Computed values

Formula; Space group; Case; experiment; Functional; Remark; Volume per atom [Å³ per atom]
w-BN; P6₃mc; (0001)-plane biaxial strain: +1.5%; unstrained BN (F-43m): volume 5.91 Å³/atom (diffraction); non-SCC DFTB (tight binding); -; 6.6
TaSiC₂; Pm; (001)-plane biaxial strain: +2%; -; LDA; -; 12.1
Cs2CuSbF6; P4/mmm; -; -; SevenNet-0 (machine-learned potential); -; 20.8
Co₂Ni₃Si₁₀; R-3m; (0001)-plane biaxial strain: +0.8%; -; PBEsol; -; 12.9
CrNbS₄; P-6m2; (0001)-plane biaxial strain: -1%; -; rev-vdW-DF2; doubtful; 17.6
HfTiSe₄; P-3m1; -; -; r²SCAN+D3(BJ); -; 23.5
LaRhO₃; R-3c; -; LaRhO3 (Pnma): volume 12.43 Å³/atom (294 K, diffraction); MACE-MPA-0 (machine-learned potential); -; 12.8
cubic fluorite SnO₂; -; -; SnO2 (P42/mnm): volume 11.92 Å³/atom (diffraction); PBE; -; 11.4
AgIn₂; I4/mmm; at 1.5 gigapascals; AgIn2 (I4/mcm) at ambient pressure: volume 22.17 Å³/atom (diffraction); PBE; -; 22.5
L12 Ni₃Mn; -; -; volume 11.60 Å³/atom (diffraction); PBEsol; -; 10.8
Cu₄O₃; I4₁/amd; -; volume 12.09 Å³/atom (diffraction); PET-OMat-S (machine-learned potential); -; 12.2
Mo₃ReS₈; Imm2; (010)-plane biaxial strain: +1.5%; -; GFN1-xTB (tight binding); doubtful: it relaxed to a cell whose proportions differ from the given one's by over 8%; 18.2
TiMoN₂; P-3m1; -; -; LDA; -; 9.4
HfTi₃O₈; Cm; (100)-plane biaxial strain: -2%; -; PET-OMAD-S (machine-learned potential); doubtful; 12.3
IrSi; P2₁3; -; IrSi (Pnma): volume 13.99 Å³/atom (diffraction); revPBE; -; 13.6
Ga4SnO8; C2/m; +4.5% biaxial strain in the (100) plane; -; MACE-MPA-0 (machine-learned potential); -; 12.5